Simulation summary

Boltzmann equation in r2SCAN+rVV10 gives chalcopyrite zinc tin diarsenide a relative coherence contribution to the lattice thermal conductivity at 300 K (BTE, r2SCAN) of 1.17 %, a max-to-min anisotropy ratio of the phonon thermal conductivity at 300 K from r²SCAN BTE calculations of 1.05, a lowest principal lattice thermal conductivity at 300 K from the phonon Boltzmann equation with r2SCAN force constants of 17.67 W/m-K, a mean relative spectral width of the phonon modes at 300 K from Boltzmann transport theory at the r²SCAN level of 1.13 %, a direction-averaged lattice contribution to the thermal conductivity at 300 K from Boltzmann transport theory at the r2SCAN level of 17.99 W/m-K and a r²SCAN+rVV10 κl,avg at T = 300 K and grain size d = 20 nm of 3.14 W/m-K. Experiment gives ZnSnAs2 (I-42d) a thermal conductivity of 15 W/(m K) (chalcopyrite, 300 K). Boltzmann equation in r2SCAN+rVV10 predicts that Mg2CdSeS2 (space group Cmc21) has a relative coherence contribution to the lattice thermal conductivity at 300 K (BTE, r2SCAN) of 2.21 %, a max-to-min anisotropy ratio of the phonon thermal conductivity at 300 K from r²SCAN BTE calculations of 1.34, a lowest principal lattice thermal conductivity at 300 K from the phonon Boltzmann equation with r2SCAN force constants of 5.55 W/m-K, a mean relative spectral width of the phonon modes at 300 K from Boltzmann transport theory at the r²SCAN level of 1.21 % and a direction-averaged lattice thermal conductivity κL at 300 K from dispersion-corrected r2SCAN of 6.43 W/m-K. Boltzmann equation in r2SCAN gives monoclinic LuO6TaTi (space group P21/c) a relative coherence contribution to the lattice thermal conductivity at 300 K (BTE, r2SCAN) of 16.00 %, a max-to-min anisotropy ratio of the phonon thermal conductivity at 300 K from r²SCAN BTE calculations of 1.64, a lowest directional κL at 300 K (r2SCAN) of 2.61 W/m-K, a mean relative spectral width of the phonon modes at 300 K from Boltzmann transport theory at the r²SCAN level of 2.10 % and a direction-averaged lattice contribution to the thermal conductivity at 300 K from Boltzmann transport theory at the r2SCAN level of 3.28 W/m-K. Boltzmann equation in r2SCAN gives calcite-type zinc(II) carbonate a relative coherence contribution to the lattice thermal conductivity at 300 K (BTE, r2SCAN) of 6.62 %, a lattice thermal conductivity anisotropy κ_max/κ_min at 300 K (r2SCAN) of 1.06, a lowest directional κL at 300 K (r2SCAN) of 5.16 W/m-K, a r2SCAN average phonon linewidth-to-frequency ratio at 300 K of 2.3 % and a direction-averaged lattice contribution to the thermal conductivity at 300 K from Boltzmann transport theory at the r2SCAN level of 5.27 W/m-K. Measurements on it find a thermal conductivity of 3.31 W/(m K) (polycrystal, 99% dense, 308 K, measured on a machined disk). Boltzmann equation in r2SCAN+rVV10 predicts that orthorhombic Na2PtSe2 (space group Cmc21) has a relative coherence contribution to the lattice thermal conductivity at 300 K (BTE, r2SCAN) of 7.00 %, a max-to-min anisotropy ratio of the phonon thermal conductivity at 300 K from r²SCAN BTE calculations of 5.93, a lowest principal lattice thermal conductivity at 300 K from the phonon Boltzmann equation with r2SCAN force constants of 0.81 W/m-K, a mean relative spectral width of the phonon modes at 300 K from Boltzmann transport theory at the r²SCAN level of 3.50 % and a direction-averaged lattice thermal conductivity κL at 300 K from dispersion-corrected r2SCAN of 2.2 W/m-K. Boltzmann equation in r2SCAN gives CaO3 (space group Aea2) a relative coherence contribution to the lattice thermal conductivity at 300 K (BTE, r2SCAN) of 13.38 %, a max-to-min anisotropy ratio of the phonon thermal conductivity at 300 K from r²SCAN BTE calculations of 1.14, a lowest directional κL at 300 K (r2SCAN) of 2.76 W/m-K, a mean relative spectral width of the phonon modes at 300 K from Boltzmann transport theory at the r²SCAN level of 5.71 % and a direction-averaged lattice contribution to the thermal conductivity at 300 K from Boltzmann transport theory at the r2SCAN level of 3.00 W/m-K. Boltzmann equation in r2SCAN gives trigonal GaGeO3 (space group P-31m) a relative coherence contribution to the lattice thermal conductivity at 300 K (BTE, r2SCAN) of 1.59 %, a max-to-min anisotropy ratio of the phonon thermal conductivity at 300 K from r²SCAN BTE calculations of 1.49, a lowest directional κL at 300 K (r2SCAN) of 20.2 W/m-K, a mean relative spectral width of the phonon modes at 300 K from Boltzmann transport theory at the r²SCAN level of 1.28 % and a direction-averaged lattice contribution to the thermal conductivity at 300 K from Boltzmann transport theory at the r2SCAN level of 26.80 W/m-K. Boltzmann equation in r2SCAN+rVV10 gives orthorhombic MnRa2S3 (space group Pnma) a relative coherence contribution to the lattice thermal conductivity at 300 K (BTE, r2SCAN) of 4.66 % and a mean relative spectral width of the phonon modes at 300 K from Boltzmann transport theory at the r²SCAN level of 1.96 %.